Crystal	Symmetry	System	experiment	Functional	Remark	Result
cubic perovskite SrCoO₃	Pm3̄m, no. 221	-	volume = 11.23 Å³/atom (diffraction)	DFT (r2SCAN)	-	volume per atom 11 Å3/atom
(SBr₂)(POBr₃)	P1, no. 1	-	-	r²SCAN+D4	-	magnetization M 0.0 μB per atom
La2GeCl2	P-3m1	-	-	r²SCAN+rVV10	-	calculated energy gap 0.7 eV
Na₂ZrSi₂O₇	P1̄, no. 2	-	-	hybrid DFT (HSE06)	-	volume per atom 13 Å3/atom
NaBSe₂	I4̄, no. 82	-	-	r²SCAN+rVV10	-	volume per atom 21 Å3/atom
CaB₂O₄(I)	-	-	-	G₀W₀@r²SCAN, before the exciton	-	calculated Eg (G0W0, no excitonic correction) 8.47 eV
ZnCoS₂	I4̄2d, no. 122	-	-	DFT (r2SCAN)	-	magnetization M 0.0 μB per atom
Li3AlH6	R-3	-	density = 1.02 g/cm³	DFT (r2SCAN)	-	crystallographic density Dx 1.03 g/cm³; energy relative to competing phases -31 meV atom⁻¹; cohesive energy (E_coh) 2.57 eV/atom
MgCrV₂O₆	R3, no. 146	-	-	DFT (r2SCAN)	-	maximum local moment m_max 2.32 μ_B; Js 0.00 T; energetic preference for ferromagnetism over the lowest-lying alternative ordering -14.7 meV per magnetic atom
Ba₂ZrSi₂O₈	P4bm, no. 100	-	-	G₀W₀@r²SCAN, before the exciton	-	calculated Eg (G0W0, no excitonic correction) 7.09 eV
Rb₂HfF₆	Fm3̄m, no. 225	-	Rb2HfF6 (P-3m1): volume = 17.43 Å³/atom (diffraction)	DFT (r2SCAN)	-	volume per atom 19 Å3/atom
Li₄Ti₃O₈	F222, no. 22	element: Li	-	DFT (r2SCAN)	-	mean binding energy of lithium in the interstices 2.14 eV/atom; average Li intercalation voltage 2.14 V; volume expansion upon Li insertion 0.8 %; E_hull of the Li-filled phase (that phase excluded from the hull) 3 meV atom⁻¹
m-HfO₂	-	-	volume = 11.53 Å³/atom (diffraction)	r²SCAN+rVV10	-	volume per atom 11 Å3/atom
CsPbBi	Cmc21	-	-	DFT (r2SCAN)	-	formation energy from the elements -0.4 eV/atom
Li₂NiFeO₄	P2₁, no. 4	-	-	DFT (r2SCAN)	-	crystallographic density Dx 3.72 g/cm³; energy relative to competing phases 73 meV atom⁻¹; cohesive energy (E_coh) 4.65 eV/atom
CoRuO₄	Cmmm, no. 65	double counting: fixed, kelvin: 600	-	PBEsol+DMFT at 600 K with a fixed double counting, paramagnetic	-	paramagnetic DMFT band gap 0.0 eV; DMFT mass enhancement 1.5; DMFT Sommerfeld coefficient Cel/T per formula unit 15.3 mJ/(mol K²); largest long-lived local moment of the paramagnet along a single axis from dynamical mean-field theory 0.6 μ_B; maximum DMFT instantaneous local moment √⟨m_z²⟩ 1.71 μ_B
LaTe₂	Pnma, no. 62	-	LaTe2 (Fe2As structure, P4/nmm): density = 6.82 g/cm³	DFT-PBE	-	crystallographic density Dx 6.72 g/cm³; energy relative to competing phases 129 meV atom⁻¹; cohesive energy (E_coh) 4.29 eV/atom; density of states at the Fermi level 0.97 per eV per atom
KIrTlH7	Cm	-	-	hybrid DFT (HSE06)	-	calculated energy gap 3.5 eV
K₂MgCdBr₆	Pmn2₁, no. 31	-	-	G₀W₀@r²SCAN, before the exciton	-	calculated Eg (G0W0, no excitonic correction) 5.68 eV
KUS₂	R3̄m, no. 166	-	-	r²SCANh	-	calculated energy gap 0.7 eV
LiAs₂F₇	Cm, no. 8	-	-	r²SCAN+rVV10	-	volume per atom 14 Å3/atom
NiMn2O6	P-31m	-	-	r²SCAN+U	-	volume per atom 11 Å3/atom
CsBaI3	Pnma	-	-	hybrid DFT (HSE06)	-	calculated smallest direct gap 4.53 eV
HfTaTeI₇	P1̄, no. 2	-	-	r²SCAN+D4	-	volume per atom 40 Å3/atom
HfGeS	I4/mmm, no. 139	-	HfGeS (P4/nmm): volume = 17.25 Å³/atom (diffraction)	DFT (r2SCAN)	-	volume per atom 17 Å3/atom
Tl2MoCl6	I4/mmm	-	-	r²SCAN+U+rVV10	-	calculated smallest direct gap 1.32 eV
TlLaMnO₄	P4/nmm, no. 129	-	-	r²SCAN+rVV10	the magnetic order is undecided	maximum local moment m_max 2.28 μ_B; Js 0.35 T; energetic preference for ferromagnetism over the lowest-lying alternative ordering 0.0 meV per magnetic atom
ordered Rb₀.₅K₀.₅O	Imm2, no. 44	-	-	hybrid DFT (HSE06)	-	calculated energy gap 3.6 eV
Li₅BiS₄	P2/c, no. 13	-	-	r²SCAN+rVV10	-	magnetization M 0.0 μB per atom
Cs₂CuF₆	I4/mmm, no. 139	-	-	DFT (r2SCAN)	-	crystallographic density Dx 4.14 g/cm³; cohesive energy (E_coh) 3.39 eV/atom
Na₇Cu₂Cl₁₁	P1̄, no. 2	-	-	DFT (r2SCAN)	-	crystallographic density Dx 2.33 g/cm³; cohesive energy (E_coh) 3.12 eV/atom
TmNi₄In₂	I4/mmm, no. 139	-	-	DFT (r2SCAN)	-	crystallographic density Dx 9.67 g/cm³; energy relative to competing phases 181 meV atom⁻¹; density of states at the Fermi level 0.60 per eV per atom